[r²SCAN+D3(BJ)] ordered Ga₀.₄Al₀.₆P₀.₂As₀.₈ (Imm2), neutral missing Ga atom (next to 4 As), pure-element reservoirs, 30-atom supercell: E_f = 4.30 eV
[DFT (r2SCAN)] Y₈Ge₅S (I-4), neutral missing Ge atom (site 2 of 2), 28-atom supercell: density of states within about 0.4 eV of the Fermi energy = 0.739 states/eV per atom
[DFT (PBEsol)] Mg₂Ru₂Sn (P4/mbm), (1 0 0) surface plane, 6.6 Å slab: density of states within about 0.2 eV of the Fermi energy = 1.026 states/eV per atom
[DFT (PBEsol)] LiGeBiTe3 (P3m1), (11-20) surface, 8.5 Å film: surface formation energy = 0.35 J/m²
[DFT (r2SCAN)] ZrMo₂N₃ (P6₃/mcm), neutral missing Mo atom, pure-element reservoirs, 36-atom supercell: E_f = 0.82 eV
[HISS] YPd₂Au₈, film, in (100) orientation,, thickness: approx. 7 Å, indexing: ordered cell, substitution: Ag for outermost Au (remark: doubtful): density of states within about 0.2 eV of the Fermi energy = 0.286 states/eV per atom
[hybrid DFT (HSE06)] Y2Pt3Cu (P63/mmc), (10-10) surface, 4.7 Å film (remark: doubtful: it includes the strain energy of another functional's geometry): surface formation energy = 1.55 J/m²
[DFT (PBEsol)] LaAu2GaSi (P4/nmm): heat of formation = -0.75 eV atom⁻¹
[DFT (r2SCAN)] FrK₂CrO₄ (I-42m): lattice parameter a = 6.411 Å, unit-cell parameter c = 7.863 Å
[hybrid DFT (HSE06)] La₂Rh₂Pd₄B (P4/mmm), neutral missing Pd atom (13-fold site), pure-element reservoirs, 36-atom supercell (remark: doubtful: it includes the strain energy of another functional's geometry): E_f = 1.72 eV
[optB88-vdW] NaPbIrH6 (F-43m): effective mass of electrons = 0.48 m_e
[DFT (r2SCAN)] ZrCo4Ge6 (I-42m), (100) surface, 9.2 Å film: work function Φ = 4.51 eV
[DFT (PBEsol)] zincblende GaN (F-43m), vanadium-on-Ga substitution, 1 out of 16: total spin magnetic moment of the cell = 1.926 Bohr magnetons, largest local magnetic moment (spin contribution) = 1.434 Bohr magnetons
[DFT (r2SCAN)] PuTe (Fm-3m), (110) surface, 8.7 Å film: density of states within about 0.2 eV of the Fermi energy = 1.272 states/eV per atom, near-EF spin polarization = 84.39 %, largest local magnetic moment (spin contribution) = 5.691 Bohr magnetons
[r²SCAN+rVV10] Y₂Ag (P-62m): density of states within about 0.4 eV of the Fermi energy = 0.794 states/eV per atom
[hybrid DFT (HSE06)] orthorhombic KNbO₃ (remark: doubtful): harmonic mean of the directional hole effective masses = 1.540 m_e
[TASK] Au4InSi (P-1), neutral Au vacancy (site 3 of 4), 36-atom cell: density of states within about 0.4 eV of the Fermi energy = 0.275 states/eV per atom
[BLYP] CsCl-type CsAu: atomic volume = 47.0 Å^3/atom [experiment: volume = 38.60 Å³/atom (293 K, diffraction)]
[hybrid DFT (HSE06)] rock-salt ThC (Fm-3m), O substituting for C, 1 in 16: density of states within about 0.4 eV of the Fermi energy = 0.244 states/eV per atom
[hybrid DFT (HSE06)] Hf₃Zr₃GaSb₂ (P-62m) (remark: doubtful: it includes the strain energy of another functional's geometry): heat of formation = -0.73 eV atom⁻¹
[HISS] La₂Co₂Si (R-3m), neutral La interstitial, 35-atom supercell: density of states within about 0.4 eV of the Fermi energy = 0.661 states/eV per atom
[BEEF-vdW] WTiC₂ (P31m), Mn-on-Ti substitution (3-fold site), 1 out of 9: density of states within about 0.4 eV of the Fermi energy = 0.465 states/eV per atom
[optPBE-vdW] YPd₇ (Fm-3m), neutral interstitial H, 32-atom host supercell, Pd-rich regime (remark: doubtful: it includes the strain energy of another functional's geometry): E_f = -0.03 eV
[DFT-LDA] Mo2SSe2Te (R3m), neutral Mo-on-Te antisite, 24-atom cell: total spin magnetic moment of the cell = 1.998 Bohr magnetons, largest local magnetic moment (spin contribution) = 1.301 Bohr magnetons
[BEEF-vdW] ordered In₀.₅Ga₀.₅As (Pmm2), neutral As antisite on the Ga site (site 1 of 2), pure-element reservoirs, 24-atom supercell (remark: doubtful: it includes the strain energy of another functional's geometry): E_f = 2.00 eV
[DFT (r2SCAN)] GaAl₅N₅P (R3), As-on-N substitution (site 2 of 3), 1 out of 10: lattice parameter a = 5.744 Å, unit-cell parameter c = 16.10 Å, average distance from the impurity site to the 4 nearest atoms = 2.317 Å, relative variation of the volume per atom = 7.147 %
[DFT (r2SCAN)] orthorhombic perovskite ScVO₃, (0 0 1) surface plane, 5.0 Å slab: E_vac − E_CBM = 3.57 eV
[SevenNet-l3i5 (machine-learned potential)] Cs₂TiSb₂ (Ibam), neutral missing Cs atom, pure-element reservoirs, 30-atom supercell: E_f = 1.49 eV
[SG4] Ti6ZnBi (Pm-3), Mg substituting for Bi, 1 in 4 (remark: doubtful: it includes the strain energy of another functional's geometry): substitution energy = 1.58 eV
[optB88-vdW] beta-MoGe₂, Pt-on-Ge substitution, 1 out of 18: density of states within about 0.4 eV of the Fermi energy = 0.443 states/eV per atom
[PET-MAD-S 1.6 (machine-learned potential)] body-centered tetragonal Pa, Sc substitutional, 1 out of 32: substitution energy = -0.33 eV
[r²SCAN+D3(BJ)-ATM] MgY₂S₄ (Cmc2₁), neutral interstitial F, 42-atom supercell: calculated maximum bandgap in the neighbourhood of the Fermi energy = 1.743 eV, calculated highest occupied to lowest unoccupied eigenvalue gap = 0.000 eV [experiment: undoped MgY2S4 (monoclinic): band gap = 2.38 eV]